Q: What does vdW-DF-C09 give for trigonal titanium sulfide (TiS$_2$) [#164]?
A: The stiffness matrix element C13 is 14.27 GPa, the stiffness matrix element C33 is 60.06 GPa, the stiffness matrix element C44 is 21.12 GPa and the VRH Poisson's ratio is 0.203.

Task: estimate the revTPSS result for a two-dimensional structure of HfSSe.
Answer: formation energy -1.50 eV/atom

Task: estimate the GFN1-xTB (tight binding) result for W3MoS8 [P-6m2] (+3% biaxial strain in the (0001) plane).
Answer: elastic strain energy 20.52 meV/atom and mean in-plane stress σ$_∥$ (positive = tensile) 6.114 GPa

Q: What does PBE+D3(BJ) give for trigonal Pt$_3$TeSe$_5$ [#156] (ε$_{biax}$ = +3% in the (0001) plane) (remark: doubtful: the average over energy may be far from the value at the Fermi level itself, and can even change the other way)?
A: The electronic DOS in a window of about ±0.2 eV centered on the Fermi energy is 0.294 states/eV per atom.

Q: What does DFT (PBEsol) give for trigonal iridium cobalt nickel silicide (IrCoNiSi$_6$) [#156]?
A: The electronic DOS in a window of about ±0.2 eV centered on the Fermi energy is 0.231 states/eV per atom.

Q: What does DFT (r2SCAN) give for Ni2PdIn3 [Cmmm] (at 6 GPa)?
A: The V/N is 17.4 Å^3/atom.

Task: estimate the DFT (r2SCAN) result for B2 ScAg [Pm-3m].
Answer: V/N 20.0 Å^3/atom
Measurements on it find a volume of 19.86 Å³/atom (diffraction).

Q: What does PET-MAD-S 1.6 (machine-learned potential) give for LuNbN2F2 [P-4m2]?
A: The V/N is 11.9 Å^3/atom.

Q: What does DFT (r2SCAN) give for monoclinic nickel vanadium chromium oxide (Ni$_2$VCr$_3$O$_8$) [#8]?
A: The net spin moment is 0.07 Bohr magnetons per atom.

Q: What does DFT (PBEsol) give for orthorhombic Cs$_2$Pb$_2$H$_3$Br$_3$ [#25]?
A: The formation energy is -0.65 eV/atom.

Task: estimate the DFT (r2SCAN) result for orthorhombic SnGeC [#44].
Answer: V/N 17.4 Å^3/atom

Q: What does DFT (PBE) give for tetragonal CeNi$_2$SiGe [#107]?
A: The calculated bandgap is 0.00 eV.

Task: estimate the DFT (PBE) result for tetragonal rubidium titanium fluoride (Rb$_3$TiF$_6$) [#139].
Answer: electronic DOS in a window of about ±0.2 eV centered on the Fermi energy 0.568 states/eV per atom, spin polarization ratio near the Fermi energy 99.15 % and highest spin moment of any atom 1.030 Bohr magnetons

Q: What does PET-OMAD-S (machine-learned potential) give for trigonal magnesium cadmium sulfide (MgCdS$_2$) [#156]?
A: The stiffness matrix element C44 is 14.93 GPa.

Q: What does SCAN give for rhombohedral Rh$_3$Ge$_2$Se$_2$ [#166]?
A: The electronic DOS in a window of about ±0.2 eV centered on the Fermi energy is 0.360 states/eV per atom.

Task: estimate the HSE06@PBE result for trigonal Mg$_2$Zn$_4$SSe$_5$ [#156] (+1.6% biaxial strain in (0001), no Poisson relaxation).
Answer: calculated bandgap 2.36 eV

Q: What does HSE03 give for cubic perovskite KNbO$_3$ (+2.4% [111] uniaxial strain)?
A: The calculated bandgap is 2.43 eV.

Q: What does DFT (LDA) give for an atomically thin sheet of AlCl3?
A: The ionization potential (IP) is 8.13 eV.

Task: estimate the DFT (PBE) result for tetragonal strontium titanium niobium oxide (Sr$_2$TiNbO$_6$) [#123].
Answer: calculated density 5.333 g/cm³, mean distance to the closest neighbouring atom 2.149 Å, cell length a 4.004 Å, c-axis lattice parameter 8.002 Å and mean bond length between the Ti site and its 6 nearest neighbours 2.000 Å

Task: estimate the PET-OMAD-S (machine-learned potential) result for orthorhombic bismuth selenide (Bi$_2$Se$_3$) [#62] (P = 3 GPa).
Answer: V/N 25.6 Å^3/atom
Experiment gives Bi2Se3 (Pnma) at ambient pressure a volume of 28.11 Å³/atom (diffraction).

Task: estimate the PBE+D3(BJ) result for cinnabar (HgS) [P3221] (-3% biaxial strain in the (0001) plane) (remark: without LO-TO splitting).
Answer: highest Γ-point phonon frequency 317 cm^-1
Experimentally, unstrained HgS (cinnabar, P3121) has a highest zone-centre phonon of 347.6 cm⁻¹ (powder, Raman spectroscopy).

Task: estimate the DFT (PBEsol) result for a two-dimensional structure of hafnium vanadium sulfide (HfVS$_4$) (in-plane uniaxial ε = -1.6%, ⊥ shortest lattice translation).
Answer: electronic DOS in a window of about ±0.2 eV centered on the Fermi energy 0.474 states/eV per atom, spin polarization ratio near the Fermi energy 71.17 %, highest spin moment of any atom 0.952 Bohr magnetons, elastic strain energy 2.148 meV/atom and 2D uniaxial stress σ (positive in tension) -1.239 N/m

Q: What does DFT (PBE) give for GaAl2BAs4 [Pm]?
A: The harmonic average of the effective mass of holes over crystal directions is 0.195 m0.

Task: estimate the DFT (PBEsol) result for a two-dimensional structure of MoSSe (biaxial strain ε$_∥$ = -1%).
Answer: EA 3.94 eV

Task: estimate the DFT (r2SCAN) result for Co2AgCu [P-6m2].
Answer: V/N 12.9 Å^3/atom

Task: estimate the DFT (PBEsol) result for tetragonal calcium thallium silicide (CaTl$_2$Si$_2$) [#99] (constrained to the CaIn$_2$Si$_2$ lattice).
Answer: mean distance to the closest neighbouring atom 2.801 Å and mean bond length between the Tl site and its 10 nearest neighbours 3.033 Å

Task: estimate the DFT (r2SCAN) result for trigonal Mg$_3$Bi$_2$.
Answer: Hill shear modulus 16.94 GPa, E$_{Hill}$ 44.66 GPa, stiffness matrix element C11 70.76 GPa, stiffness matrix element C12 34.99 GPa and stiffness matrix element C13 19.84 GPa
Experimentally, it has a shear modulus of 13.4 GPa (resonant ultrasound spectroscopy) and a Young's modulus of 36 GPa (by resonant ultrasound spectroscopy).

Q: What does r2SCAN+rVV10 give for monoclinic Sn$_2$Ge$_2$SSe$_3$ [#6] (ε$_{biax}$ = -3% in the (001) plane) (remark: doubtful: the gap is so narrow that the bands may be crossed or inverted)?
A: The calculated lowest direct band-gap energy E$_{dir}$ is 0.649 eV.

Task: estimate the DFT (PBEsol) result for Co2Ni2SiGe3 [Pm] (-3% uniaxial strain along [010]).
Answer: V/N 12.5 Å^3/atom

Q: What does DFT (PBE) give for Ti2CrCN2 [P3m1] (on the lattice of Ti2HfCN2)?
A: The highest spin moment of any atom is 2.326 Bohr magnetons, the direction-averaged Drude plasma frequency is 3.085 eV, the free-carrier plasma energy in the ab plane is 3.331 eV, the c-axis Drude plasma frequency is 2.520 eV, the direction-averaged ρλ is 21.84 10⁻¹⁶ Ω m² and the ρ$_{0λ}$ within the basal plane is 19.57 10⁻¹⁶ Ω m².

Q: What does DFT (PBEsol) give for tetragonal ScGeSe$_2$I [#119] (ε$_{biax}$ = -1.6% in the (001) plane)?
A: The cell length a is 4.147 Å, the c-axis lattice parameter is 16.71 Å, the calculated density is 4.650 g/cm³, the mean distance to the closest neighbouring atom is 2.654 Å, the minimum distance from Se to its nearest neighbors is 2.546 Å and the longest Se–neighbour distance in the first coordination sphere is 2.701 Å.

Task: estimate the SevenNet-0 (machine-learned potential) result for a two-dimensional structure of C (biaxial strain ε$_∥$ = +2.4%) (remark: without LO-TO splitting).
Answer: highest Γ-point phonon frequency 1280 cm^-1